CaGd2ThAs4 (space group I4/mmm) by DFT (r2SCAN) → bulk modulus 76 GPa
Sr2BiBr (space group R-3m) by r2SCAN+rVV10 → bulk modulus 25 GPa
HfBiBa2O6 (space group Fm-3m, no. 225) by DFT (r2SCAN) → bulk modulus 139 GPa
LiMgAlF6 (space group P321) by DFT (r2SCAN) → bulk modulus 86 GPa
GeB4O8 (space group C2, no. 5) by DFT (r2SCAN) → bulk modulus 131 GPa
Ge5Si (space group Pbam) by DFT (r2SCAN) → bulk modulus 72 GPa
Sc6C2O2N (space group P-3m1, no. 164) by DFT (r2SCAN) → bulk modulus 137 GPa
GaCo (space group R-3, no. 148) by DFT (r2SCAN) → bulk modulus 168 GPa
BeZn2Se3 (space group Cmc21, no. 36) by r2SCAN+rVV10 → bulk modulus 72 GPa
GaZnAsS (space group Pmm2, no. 25) by DFT (r2SCAN) → bulk modulus 74 GPa
ordered Cs0.5K0.5ZnAs (space group P-3m1, no. 164) by r2SCAN+rVV10 → bulk modulus 37 GPa
sodium metaniobate (NaNbO3) (space group Pc, no. 7) by DFT-PBEsol → bulk modulus 106 GPa [experimental value: NaNbO3 (Pbcm): bulk modulus 157.5 GPa (298 K)]
GaBiO3 (space group Pmc21, no. 26) by DFT (r2SCAN) → bulk modulus 104 GPa
Y3MgAs3Te (space group I-43m) by DFT (r2SCAN) → bulk modulus 70 GPa
W3O13P2 (space group P21/c, no. 14) by r2SCAN+rVV10 → bulk modulus 78 GPa
Mo2SiSe2S4 (space group P-3m1, no. 164) by r2SCAN+rVV10 → bulk modulus 51 GPa
TaZn2 (space group Fd-3m) by r2SCAN+rVV10 → bulk modulus 175 GPa
OsRu3Si4 (space group Im-3m, no. 229) by DFT-PBEsol → bulk modulus 287 GPa
Au3Sc3Sb4 (space group I-43d, no. 220) by r2SCAN+rVV10 → bulk modulus 95 GPa
ordered Mg0.7Zn0.3F2 (space group Pmn21, no. 31) by DFT (r2SCAN) → bulk modulus 107 GPa
distrontium iridium tetroxide (Sr2IrO4) (space group Cmce, no. 64) by DFT (r2SCAN) → bulk modulus 140 GPa [experimental value: Sr2IrO4 (I41/acd): bulk modulus 162 GPa (20 K, synchrotron powder XRD in a diamond anvil cell with helium)]
TiSc2O5 (space group Cmcm, no. 63) by DFT (r2SCAN) → bulk modulus 176 GPa
yttrium oxyorthogermanate (Y2GeO5) (space group Pnma, no. 62) by DFT (r2SCAN) → bulk modulus 152 GPa
Ti2TaRe3 (space group P4/mmm) by DFT (r2SCAN) → bulk modulus 258 GPa
Au3Cu2K (space group P6/mmm, no. 191) by DFT (r2SCAN) → bulk modulus 90 GPa
CsInTeO3BrCl (space group P21/c, no. 14) by DFT (r2SCAN) → bulk modulus 19 GPa
Mn5HgTl2Rb2Te8 (space group P21212, no. 18) by r2SCAN+rVV10 → bulk modulus 23 GPa
WMg3O5 (space group C2/m, no. 12) by r2SCAN+U → bulk modulus 127 GPa
thallium monotelluride (TlTe) (space group Fm-3m, no. 225) by DFT (r2SCAN) → bulk modulus 37 GPa
scandium sesquiselenide (Sc2Se3) (space group R-3m, no. 166) by DFT (r2SCAN) → bulk modulus 26 GPa
Li2AcAlS4 (space group Ama2) by DFT (r2SCAN) → bulk modulus 58 GPa
ordered Na0.5Li0.5Br0.5Cl0.5 (space group R3m, no. 160) by DFT (r2SCAN) → bulk modulus 27 GPa